DFT results

BN (P-6m2, hexagonal), (0001) plane strained biaxially by +2% by rev-vdW-DF2 (remark: without LO-TO splitting) → highest-frequency Γ mode without LO–TO splitting 1238 1/cm; vs experiment: unstrained BN (hexagonal, AA' stacking, P63/mmc): highest zone-centre phonon 1366 cm⁻¹ (Raman spectroscopy)
Al2InGa3N3As3 (P31m, trigonal) by MACE-MPA-0 (machine-learned potential) (remark: without LO-TO splitting) → highest-frequency Γ mode without LO–TO splitting 476 1/cm
Al3GaN4 (Pm-3m) by revPBE (remark: without LO-TO splitting) → highest-frequency Γ mode without LO–TO splitting 653 1/cm
Pt2Al3 (P-3m1, trigonal), (0001) plane strained biaxially by -2.4% by DFT-PBE (remark: without LO-TO splitting) → highest-frequency Γ mode without LO–TO splitting 355 1/cm
Ta4Ru2N3 (C2/m, monoclinic) by MACE-MPA-0 (machine-learned potential) (remark: without LO-TO splitting) → highest-frequency Γ mode without LO–TO splitting 509 1/cm
Ti3V3Al2C4 (P3m1, trigonal) by PET-OMAD-S (machine-learned potential) (remark: without LO-TO splitting) → highest-frequency Γ mode without LO–TO splitting 671 1/cm
LiInS2 (P3m1) by SevenNet-l3i5 (machine-learned potential) (remark: without LO-TO splitting) → highest-frequency Γ mode without LO–TO splitting 398 1/cm; vs experiment: LiInS2 (Pna21): highest zone-centre phonon 400.4 cm⁻¹ (single crystal, polarized infrared reflectivity fit)
cubic AlN (F-43m, cubic), +2% (111) biaxial strain, out-of-plane dimension fixed by PBE+D3(BJ)-ATM (remark: without LO-TO splitting) → highest-frequency Γ mode without LO–TO splitting 627 1/cm; vs experiment: AlN (F-43m): highest zone-centre phonon 646 cm⁻¹ (film, infrared spectroscopic ellipsometry)